Calculated properties

HSEsol run on Pd5PbGe (P4/mmm, #123) finished: calculated band gap Eg = 0.00 eV
HSE06 run on scheelite-type YVO4, under an applied pressure of 1.5 GPa finished: calculated band gap Eg = 4.50 eV [measured: YVO4 (zircon, I41/amd) at ambient pressure: band gap = 3.8 eV (single crystal, optical absorption and reflectance)]
HSE06 run on UPdGa (P-62m, #189) finished: calculated band gap Eg = 0.00 eV
r²SCAN0 run on YLuH2O2S2 (Pm) finished: calculated band gap Eg = 4.73 eV